Calculated properties

| Compound | Space group | Case | expt. | Functional | Result |
|---|---|---|---|---|---|
| Hf3SSe5 | R3 | +1% biaxial strain in the (0001) plane, other dimensions held | - | r²SCAN+D3(BJ) | energy relative to the unstrained cell 2.217 meV/atom; mean in-plane stress, positive in tension 1.508 GPa |
| cubic BaZrO3 | Pm-3m | +1.6% uniaxial strain along [111] | unstrained BaZrO3 (cubic perovskite, Pm-3m): smallest direct gap = 4.89 eV (UV-visible transmittance) | r2SCAN | calculated smallest direct gap 3.945 eV |
| BSb | P6_3/mmc, #194 | - | - | r²SCAN+rVV10 | volume 23.6 Å³/atom |
| LiCuHBr | P3m1 | - | - | PET-MAD-S 1.6 (machine-learned potential) | energy of formation -0.40 eV/atom |